DFT results

T′-PdLa2O4 (space group #139) (under an applied pressure of 8 GPa) was studied in r²SCAN, where its volume equals 14.1 Å³ per atom. When PdLa2O4 (I4/mmm) at ambient pressure is measured, the volume is 14.82 Å³/atom (diffraction).
ordered Sn2.5Si1.5C (space group #8) was studied in PET-OMat-S (machine-learned potential), where its volume equals 21.6 Å³ per atom.
Within PET-MAD-S 1.6 (machine-learned potential), Mg5AgAuZn5 (space group Pm) is found to have a volume of 17.9 Å³ per atom.
Within GGA-PBE, Y3Si6N11 (space group #100) (under an applied pressure of 3 GPa) is found to have a volume of 11.9 Å³ per atom.
Within GGA-PBE, GaAlNSb (space group #7) (ε_[001] = +0.5%, uniaxial) is found to have a volume of 18.7 Å³ per atom.
MgCu2-type Zn2Zr was studied in SCAN, where its volume equals 16.2 Å³ per atom. Experiment gives Zn2Zr (Fd-3m) a volume of 16.86 Å³/atom (diffraction).
Within r²SCAN, CdGeO3 (space group #167) (biaxially strained by +1% in the (0001) plane) is found to have a volume of 10.6 Å³ per atom. In experiments on unstrained CdGeO3 (C2/c), the volume is 12.98 Å³/atom (diffraction).
AgScC2 (space group #129) (under an applied pressure of 2 GPa) was studied in PET-MAD-S 1.6 (machine-learned potential), where its volume equals 12.7 Å³ per atom.
HfPtS2Te2 (space group Cm) was studied in GGA-PBEsol, where its volume equals 23.6 Å³ per atom.
IrAu (space group Pm-3m) was studied in SCAN, where its volume equals 15.3 Å³ per atom.
Within MACE-MPA-0 (machine-learned potential), RuLaBa2O6 (space group #148) is found to have a volume of 16.1 Å³ per atom. In the lab, RuLaBa2O6 (P-1) shows a volume of 15.59 Å³/atom (diffraction).
Within GGA-PBE, Ag5MnLu2B2 (space group #127) is found to have a volume of 16.6 Å³ per atom.
B1 LaN (biaxially strained by +1% in the (001) plane) was studied in PBE+D3(BJ), where its volume equals 18.7 Å³ per atom. Experiment gives unstrained LaN (Fm-3m) a volume of 18.50 Å³/atom (diffraction).
Within r2SCAN+D3(BJ)-ATM, Al2InP2N (space group #156) is found to have a volume of 18.4 Å³ per atom.
Within PET-OMAD-S (machine-learned potential), Nb5C2N3 (space group #71) (biaxially strained by -2.4% in the (001) plane) is found to have a volume of 10.5 Å³ per atom.
Ni2Co3Si10 (space group #12) was studied in r²SCAN, where its volume equals 12.6 Å³ per atom.